BaRuPtO6 [P-31c] / TM (remark: doubtful: it includes the strain energy of another functional's geometry) / total energy with respect to the P312-ordered phase: -0.003 meV/atom
UOS [P4/nmm] / DFT (r2SCAN) / volume: 16.6 Å^3/atom [experiment: volume = 16.48 Å³/atom (diffraction)]
CrCdO6I [P312] / hybrid DFT (HSE06) / net spin moment: 0.33 μB per atom
NiZnAs [F-43m] / optB88-vdW / density of states N(E) averaged over approximately E_F ± 0.2 eV: 0.426 states/eV per atom / avg. Fermi velocity v_F: 6.821 10⁵ m/s / isotropic shear modulus μ (Hill approximation): 34.20 GPa / modulus of elasticity (Hill average): 92.81 GPa / elastic stiffness coefficient c11: 148.9 GPa / elastic stiffness coefficient c12: 87.83 GPa
BaSrLaNbO6 [Cm] / DFT (LDA) (remark: doubtful: it includes the strain energy of another functional's geometry) / formation energy from the elements: -3.35 eV per atom
ReW3S4Te4 [Pm] / SOGGA / density of states N(E) averaged over approximately E_F ± 0.4 eV: 0.246 states/eV per atom
Na4SO5 [I4] / DFT-PBEsol / frequency of the lowest Γ-point optical mode (negative values denote imaginary frequencies): 48.09 cm-1 / average high-frequency dielectric constant: 2.728 / long-wavelength refractive index n_∞ averaged over polarisation directions: 1.652 / optical birefringence (extraordinary minus ordinary): -0.107
ScPbIO6 [P312], in the unit cell of GaPbIO6 / DFT (r2SCAN) / elastic stiffness coefficient c33: 133.2 GPa / elastic stiffness coefficient c44: 44.60 GPa / ν (Hill average): 0.365 / polycrystalline longitudinal sound velocity: 5.283 km s⁻¹ / polycrystalline shear wave velocity: 2.434 km s⁻¹ / θ_D from the mean sound velocity: 339.5 K
PtN2 [Pa-3], (001) plane strained biaxially by +1.6% / DFT-PBEsol / volume: 9.5 Å^3/atom
C2Si3 [Imma], at p = 3 GPa / GFN1-xTB (tight binding) (remark: doubtful: it relaxed to a cell whose proportions differ from the given one's by over 8%) / volume: 13.3 Å^3/atom
Ti3Cr3CN5 [P3m1] / r²SCAN+rVV10 (remark: doubtful: it includes the strain energy of another functional's geometry) / formation energy from the elements: -1.29 eV per atom
GeSnO4 [C2] / MACE-MPA-0 (machine-learned potential) / formation energy from the elements: -1.63 eV per atom
EuAg2Si2 [I4/mmm], (110) plane strained biaxially by +0.8% / DFT-PBEsol / lattice parameter along the a axis: 4.211 Å / c: 10.59 Å / ρ: 7.497 g/cc / nearest-neighbor distance averaged over all atoms: 2.593 Å / d_min(Eu–first shell): 3.174 Å / longest Eu–X distance (X = first-shell neighbor): 3.383 Å [experiment: unstrained EuAg2Si2 (I4/mmm): a = 4.309, c = 10.49 Å (diffraction)]
zinc blende BeS, (111) plane strained biaxially by +1.5% / SevenNet-0 (machine-learned potential) / strain energy per atom: 3.930 meV/atom / direction-averaged in-plane stress σ_ip (positive for tension): 2.833 GPa
Rb2K2ZnBi2 [R-3m] / N12 / θ_D from the mean sound velocity: 105.0 K
CsScMnI6 [P312], (0001) plane strained biaxially by -3% / MGGAC / max. atomic spin moment m_s: 4.493 μB